DFT results

Within N12, CuInSe₂ [P3m1, No. 156] is found to have a Voigt–Reuss–Hill shear modulus of 18.76 GPa, an E_VRH of 50.01 GPa, a relative energy E_rel (reference: I4̄2d structure) of 64.15 meV per atom, a Voigt-Reuss-Hill Poisson ratio ν_VRH of 0.333, an isotropic aggregate VP of 3.619 km/s and an aggregate shear-wave velocity VS of 1.811 km/s. As measured, CuInSe2 (I-42d) has a shear modulus of 21.81 GPa (polycrystal, 295 K, from pulse-echo speeds of sound) and a Poisson's ratio of 0.35 (polycrystal, 295 K, from pulse-echo speeds of sound). As measured, CuInSe2 (chalcopyrite, I-42d) has a Young's modulus of 68.8 GPa (ultrasound). As measured, CuInSe2 (diamond-like, I-42d) has a longitudinal speed of sound of 3.77 km/s (literature experiment) and a transverse speed of sound of 2.1 km/s (literature experiment).
Ba₂SrHf₂O₇ [I4/mmm, No. 139] was studied in DFT-PBEsol, where its ΔEf equals -3.29 eV per atom.
Lu₆TeS₁₂ [R3̄, No. 148] was studied in DFT (r2SCAN), where its a-axis length equals 11.59 Å, its unit cell dimension c equals 11.10 Å, its volumetric mass density equals 6.024 g/cm3 and its mean NN distance equals 2.590 Å.
Pd₄AgAu₃ [R3̄m, No. 166] was studied in DFT (r2SCAN), where its volumetric mass density equals 14.47 g/cm3, its mean NN distance equals 2.832 Å, its a-axis length equals 5.681 Å, its unit cell dimension c equals 13.85 Å, its average distance from Ag to its 12 nearest neighbors equals 2.836 Å and its average distance from Au to its 12 nearest neighbors equals 2.836 Å.
TaW₂NbP₄ [P6̄m2, No. 187] was studied in DFT-PBEsol, where its calculated band-gap energy equals 0.00 eV.
Within PET-OMat-S (machine-learned potential), CuNiP [F4̄3m, No. 216] is found to have a bulk modulus of 148 GPa.
Within r2SCAN+D4, K₂HOCl [P2₁/m, No. 11] (+2% uniaxial strain along [001]) is found to have a static dielectric constant ε0 of 5.8.
Within DFT (r2SCAN), TiNbGe₂Si₂ [F222, No. 22] is found to have a mean atomic volume of 15.1 Å3/atom.